Computed values

| Crystal | Space group | Functional | Bulk modulus B_0 [GPa] | lab value |
|---|---|---|---|---|
| TaSiC₂ | R3m | PET-OMAD-S (machine-learned potential) | 205 | - |
| HfSnS4 | P-3m1 | rev-vdW-DF2 | 40 | - |
| Cs2PbF6 | Fm-3m | PET-MAD-S 1.6 (machine-learned potential) | 15 | - |
| YSiGeNbS₈ | I4̄m2 | MACE-MPA-0 (machine-learned potential) | 63 | - |
| GaSb | - | MACE-MPA-0+D3(BJ) (machine-learned potential) | 54 | bulk modulus 56.2 GPa (300 K, from elastic constants) |
| ordered In₀.₅Ga₀.₅Se | R3m | PBEsol+D3(BJ) | 36 | - |
| TiNaTlF₆ | F4̄3m | PBE | 31 | - |
| AlYSc₃N₅ | R3m | MACE-MPA-0 (machine-learned potential) | 192 | - |